Calculations on a neutral vacant sulfur site (next to 3 Mo) in hexagonal MoVS₄ in P6̄m2, hexagonal (24 atoms per supercell) with PBE+D3(BJ) yield a N(E) within ~0.4 eV of E_F of 0.356 states/eV per atom, a degree of spin polarisation around E_F of -18.72 %, a M_tot per cell of 3.097 μB and a maximum local spin moment of 0.717 μB.

With PET-MAD-S 1.6+D3(BJ) (machine-learned potential), we obtain for fluorite-type barium fluoride a volume per atom of 19.6 Å3/atom. Measurements on it find a volume of 19.86 Å³/atom (diffraction).

With GGA-PBE, we obtain for ZrTi3N4 in Pm-3m a N(E) within ~0.4 eV of E_F of 0.414 states/eV per atom.

With GGA-PBEsol, we obtain for a substitutional gallium impurity at the aluminum site (site 3 of 4) in orthorhombic TiMoAl₄ in Amm2, orthorhombic (site fraction 1/24) a ΔE_sub of 0.00 eV.

Calculations on the (100) surface of Fe2Co in Fmmm (4.2 Å film) with SevenNet-0 (machine-learned potential) yield a specific surface energy of 2.32 J m-2.

With HSE06@PBE, we obtain for the (11-20) surface of NaSbSSe in R3m (6.1 Å film) an ionisation energy of 5.15 eV.

Calculations on a neutral Si vacancy in diamond cubic Si in Fd-3m (32-atom cell, from the pure elements) with GGA-PBE yield an energy of formation of 3.75 eV. As measured, Si (Fd-3m) has a vacancy formation energy of 3.95 eV (single crystal, from unified metal diffusion and crystal growth defect data).

With GGA-PBEsol, we obtain for rhombohedral InGaNSb in R3m, rhombohedral a ΔH_f of 0.10 eV/atom.

Calculations on a substitutional aluminum impurity at the germanium site (site 5 of 5) in monoclinic SiGe₅N₈ in Pm, monoclinic (site fraction 1/10) with GGA-PBEsol (remark: doubtful) yield a M_tot per cell of 0.395 μB and a maximum local spin moment of 0.159 μB.

With mBJ, we obtain for CaCO3 in Pnma (remark: doubtful) a directional harmonic mean hole mass ⟨1/m_h*⟩⁻¹ of 3.572 mₑ.

Calculations on the neutral oxygen interstitial in 2H-aluminum nitride (36-site supercell, μ_Al at the Al-rich limit) with r²SCAN (remark: doubtful: it includes the strain energy of another functional's geometry) yield an energy of formation of 1.33 eV.

Calculations on a slab model of the (112̄0) surface of Na₂HCl (~7 Å thick ({110} of the parent cubic lattice), outermost Cl replaced by Br) with GGA-PBE yield a theoretical energy band gap of 3.33 eV.